First-principles data

rhombohedral Al4C3 in R-3m (+0.75% biaxial strain in the (11-20) plane) was studied in SCAN+rVV10, where its strain energy equals 1.489 meV/atom and its mean in-plane stress σ_∥ (positive = tensile) equals 2.837 GPa.
Within PBEsol, MgGePAs in I212121, orthorhombic (lattice parameters set to MgSnPAs values) (remark: without LO-TO splitting) is found to have a top zone-centre optical mode of 303 1/cm.
KLi2F3 in Immm was studied in HSE06, where its volume equals 11.6 Å³ per atom.
Within vdW-DF2, Gd2S3-type Sc2O3 is found to have an E_form of -3.76 eV atom⁻¹. Experimentally, Sc2O3 (Ia-3) has a formation enthalpy of -3.956 eV/atom (298 K, Kubaschewski thermochemical tables).
Within DD-PBE0, ordered Sc0.5In0.25Al0.25N in P3m1, trigonal is found to have a computed minimum direct band gap of 3.051 eV.
Within r2SCAN, In5As2P3 in R3m is found to have a directional harmonic mean hole mass ⟨1/m_h*⟩⁻¹ of 0.116 m0.
ordered In0.5Al0.5N in R3m, rhombohedral ((10-10)-plane biaxial strain: -1.5%) was studied in MN15-L, where its computed band-gap energy equals 1.13 eV. Experiment gives In0.5Al0.5N (alloy, wurtzite, P63mc) an optical gap of 2.56 eV (film, sputtered on sapphire, degenerate n-type 10^20-10^21 cm-3, Burstein-Moss shifted).
Within PET-OMAD-S (machine-learned potential), Sc3Pd2Ga3Si in P-62m is found to have a B_0 of 104 GPa.
AlGaO2 in Cc was studied in r2SCAN+D3(BJ)-ATM, where its average electronic part of the relative permittivity equals 3.802 and its mean long-wavelength refractive index equals 1.950.
Within r2SCAN+rVV10, GeO in Fm-3m, cubic is found to have a volume of 13.1 Å³ per atom.
InGeCrF6 in P3 was studied in r2SCAN+rVV10 (remark: doubtful), where its directional harmonic mean hole mass ⟨1/m_h*⟩⁻¹ equals 5.418 m0, its VRH shear modulus G equals 14.12 GPa, its E_VRH equals 34.46 GPa, its maximum local spin moment equals 2.513 Bohr magnetons and its Poisson's ratio (Voigt–Reuss–Hill average) equals 0.220.
Within optB88-vdW, Ba4CuAg7 in Fmm2 is found to have a density of states within about 0.4 eV of the Fermi energy of 0.431 states/eV per atom.
Within HSE06, Ti2AlSn in I-4m2 (remark: without LO-TO splitting) is found to have a top zone-centre optical mode of 322 1/cm.
In4Sb3As in P3m1 was studied in r2SCAN+SOC, where its volume equals 33.5 Å³ per atom.
ZnPt3V2 in P4/mmm, tetragonal was studied in HSE06, where its volume equals 14.0 Å³ per atom.
Within r2SCAN, PtNb in P4/nmm, tetragonal (lattice parameters set to WPt values) is found to have a density of states within about 0.2 eV of the Fermi energy of 0.542 states/eV per atom, an average electron speed at the Fermi level of 5.586 10⁵ m/s, a ħω_p (directional average) of 6.060 eV, a Drude plasma frequency for light polarized in the basal plane of 6.463 eV, a ħω_p,c of 5.162 eV and a ⟨ρλ⟩ (orientational average) of 8.888 10⁻¹⁶ Ω m².
rock-salt ScS in Fm-3m (-0.75% uniaxial strain along [001]) was studied in r2SCAN (remark: without LO-TO splitting), where its top zone-centre optical mode equals 332 1/cm.
Within PBEsol, BiCa2ScO6 in R3, rhombohedral (remark: without LO-TO splitting) is found to have a top zone-centre optical mode of 653 1/cm.
Pd4S in P-421c (-1% uniaxial strain along [110]) was studied in r2SCAN, where its lattice parameter a equals 5.133 angstrom, its lattice constant c equals 5.643 angstrom, its D_calc equals 10.23 g/cc, its average nearest-neighbor distance ⟨d_NN⟩ equals 2.337 angstrom, its minimum distance from Pd to its nearest neighbors equals 2.330 angstrom and its longest Pd–X distance (X = first-shell neighbor) equals 2.502 angstrom. Measurements on unstrained Pd4S (P-421c) find a density of 10.27 g/cm³ (single crystal, 298 K). Measurements on unstrained Pd4S (tetragonal, Pd4Se type, P-421c) find a = 5.115, c = 5.59 Å.
Within HSE06, Mo2NbTa4 in Cmmm, orthorhombic is found to have a B_0 of 217 GPa.
LiKCsSb in R3m, rhombohedral was studied in N12-SX, where its computed minimum direct band gap equals 0.594 eV.
ordered Mg0.5Cd0.5O in R3m, rhombohedral was studied in MACE-MPA-0 (machine-learned potential), where its E_form equals -1.91 eV atom⁻¹.
Cs2TiF6 in Fm-3m was studied in LDA, where its volume equals 18.2 Å³ per atom. Measurements on Cs2TiF6 (P-3m1) find a volume of 18.59 Å³/atom (295 K, diffraction).
Within PBEsol, Ti2K2F4BrCl3 in I4mm, tetragonal is found to have a density of states within about 0.4 eV of the Fermi energy of 0.396 states/eV per atom, a spin polarization near the Fermi level of 95.97 %, a VRH shear modulus G of 24.49 GPa, an E_VRH of 63.09 GPa, a Γ-point frequency of the computational cell's topmost phonon branch of 489.7 1/cm and a maximum local spin moment of 0.760 Bohr magnetons.
MgHfCu2 in P4/mmm was studied in PBEsol, where its ⟨ρλ⟩ (orientational average) equals 9.255 10⁻¹⁶ Ω m², its basal-plane ρλ equals 8.633 10⁻¹⁶ Ω m², its c-axis resistivity–mean free path product equals 10.82 10⁻¹⁶ Ω m² and its Poisson's ratio (Voigt–Reuss–Hill average) equals 0.322.
chalcopyrite CuBSe2 in I-42d (-4.5% biaxial strain in the (100) plane, other dimensions held) was studied in HISS+SOC, where its computed minimum direct band gap equals 2.313 eV, its strain energy equals 53.35 meV/atom and its mean in-plane stress σ_∥ (positive = tensile) equals -12.47 GPa.
MoCs2O2S2 in C2/c, monoclinic ((001)-plane biaxial strain: -2.4%) was studied in PBEsol, where its volume equals 27.4 Å³ per atom.
Within r2SCAN, ordered MnIn0.5Ga0.5 in P4/mmm, tetragonal (remark: doubtful; without LO-TO splitting) is found to have a top zone-centre optical mode of 210 1/cm.
Within HSE06, Ti2Nb2CN2 in Imm2, orthorhombic (lattice parameters set to Nb2Mo2CN2 values) is found to have a density of states within about 0.2 eV of the Fermi energy of 0.340 states/eV per atom.
Within MS2, Ga3Rh2RuSc3 in P-62m, hexagonal is found to have a density of states within about 0.2 eV of the Fermi energy of 0.721 states/eV per atom.
Within r2SCAN, IrNb in P4/mmm, tetragonal ([100] axis strained by -1.5%, remaining dimensions unchanged) is found to have a lowest optical phonon frequency at Γ (imaginary shown as negative) of 152.1 1/cm.
Rh2TiGe2 in I4/mmm, tetragonal ((001)-plane biaxial strain: +2%) was studied in r2SCAN+rVV10, where its density of states within about 0.2 eV of the Fermi energy equals 0.606 states/eV per atom.